DFT results

Crystal & Space group & System & Method & Result & observed \\
\hline
I2 Se2 V1 & C2/m & - & HSE06 & calculated band gap 1.71 eV & - \\
Ni2 Pd1 & I4₁/amd & (0 0 1) surface plane & r2SCAN & work function 4.86 eV & - \\
pavonite (AgBi₃S₅) & - & - & HSE06 & calculated band gap 1.07 eV & band gap = 0.6 eV (polycrystal, 295 K, diffuse reflectance absorption edge) \\
MgHfCl6 & P-31c & - & r2SCAN+rVV10 & density 3.43 g/cm³; energy above competing phases -17 meV/atom; cohesive energy 4.26 eV/atom & - \\
Hf2TcRh & Fm-3m & - & r2SCAN & shear modulus 97 GPa; Young's modulus 249 GPa & - \\
Cu2 Ni1 & P3̄m1 & - & r2SCAN & volume 11.0 Å³/atom & - \\
Au6 Ca2 Sn1 & P3̄m1 & - & r2SCAN & bulk modulus 88 GPa & - \\
Pd2 Pt1 & P3̄m1 & (0001) surface plane & r2SCAN & work function 5.17 eV & - \\
As2 Ge3 P1 & C2/m & - & r2SCAN & volume 24.3 Å³/atom & - \\
Ni7 Pt1 Si8 & P1̄ & (1̄ 1 1) surface plane & BEEF-vdW, on RPBE's structures & adsorption energy of H by BEEF-vdW -0.43 eV; adsorption energy of S by BEEF-vdW -1.53 eV; adsorption energy of H less that of S by BEEF-vdW 1.10 eV & - \\
Ba2 Cu1 Lu1 O4 & P4/mmm & - & r2SCAN & volume 18.6 Å³/atom & - \\
Ge1 Mn1 Te3 & R3̄ & - & r2SCAN+rVV10 & bulk modulus 31 GPa & - \\
Al3 Gd2 Pd1 & P2₁/m & (1 0 1) surface plane & r2SCAN & surface energy 1.15 J/m2 & - \\
La2Cu3Zn2 & Cmcm & - & r2SCAN & density 7.18 g/cm³; energy above competing phases 33 meV/atom; cohesive energy 3.45 eV/atom; states at Fermi level 0.64 per eV per atom & - \\
N1 Nb1 Zr1 & P4/nmm & (1 1 1) surface plane & r2SCAN & work function 2.98 eV & - \\
HfNi12Ga3 & P4/mmm & (114) surface & r2SCAN & adsorption energy of H by r2SCAN -0.94 eV; adsorption energy of CO by r2SCAN -2.269 eV; adsorption energy of H less that of CO by r2SCAN 1.33 eV & - \\